When the initial uptake of MoOCl4 after the inhibitor acetylacetone (enol) (100 Pa; a full layer wherever it stays) on bare molybdenum(110) versus amorphous SiO2, OH coverage 4.1 nm⁻² (precursor at 10 Pa) is calculated with transition-state theory on rev-vdW-DF2//r2SCAN+rVV10 (no better than guessing on published processes) (remark: this method missed its lab check on sticking probabilities; first steps on ideal surfaces, not a film's selectivity; one patch of a glass that a learned potential made; the limits are for a further step that takes 1 s or no time; the slab has a lower form; this approach missed its lab check on selectivity; uptake on Mo(110) may be too high), the lower bound on the uptake rate on Mo(110) relative to that on SiO2 at 250 °C, as log10 is -3.6, the lower bound on the uptake rate on Mo(110) relative to that on SiO2 at 400 °C, as log10 is -5.7, the lower bound on the uptake rate on Mo(110) relative to that on SiO2 at 550 °C, as log10 is -7.0, the upper limit of the log10 uptake-rate ratio Mo(110)/SiO2 at 250 °C is 2.3, the upper limit of the log10 uptake-rate ratio Mo(110)/SiO2 at 400 °C is 1.6 and the upper limit of the log10 uptake-rate ratio Mo(110)/SiO2 at 550 °C is 1.4.
When Hf(NO3)4 adsorbed on amorphous WO3 with 4.1 × 10¹⁴ OH/cm² (model of W native oxide) (1.46 nm² cell) is calculated with transition-state theory on rev-vdW-DF2//r2SCAN+rVV10 (remark: not checked against measurements; one patch of a glass that a learned potential made), the Arrhenius parameter Ea of molecular desorption at 250 °C is 1.10 eV, the base-10 logarithm of the rate constant for desorption of the intact molecule in s⁻¹ at 150 °C is 6.5, the base-10 logarithm of the rate constant for desorption of the intact molecule in s⁻¹ at 250 °C is 9.0, the base-10 logarithm of the rate constant for desorption of the intact molecule in s⁻¹ at 350 °C is 10.7 and the base-10 logarithm of the rate constant for desorption of the intact molecule in s⁻¹ at 450 °C is 11.9.
We ran transition-state theory on optB88-vdW//r2SCAN+rVV10 on the reaction O-H* + HfCp2Me2 → O-Hf(C5H5)Me2* + CpH (HfCp2Me2 = bis(cyclopentadienyl)dimethylhafnium) at a full inhibitor layer of acetic acid (bound by AcOH + OH* → C2H3O2* + H2O; 6.7 per nm²), less one molecule per cell, on amorphous HfO2 with 6.7 OH/nm² (1.19 nm² cell, gas at 10 Pa) (remark: not checked against measurements; a surface atom is drawn up, over an unknown barrier; from a constrained structure, not a true saddle; one patch of a glass that a learned potential made; with estimated vibrations) and found that its log10 of net reaction events per site per second at 150 °C, disregarding competing reactions is -21.4, its log10 of net reaction events per site per second at 250 °C, disregarding competing reactions is -17.8 and its log10 of net reaction events per site per second at 350 °C, disregarding competing reactions is -15.4.
Measurements on NaAlGe (P4/nmm) find a = 4.164, c = 7.427 Å (diffraction). When NaAlGe (space group P4/nmm) is calculated with r2SCAN meta-GGA, the a-axis length is 4.148 angstrom and the length of lattice vector c is 7.354 angstrom.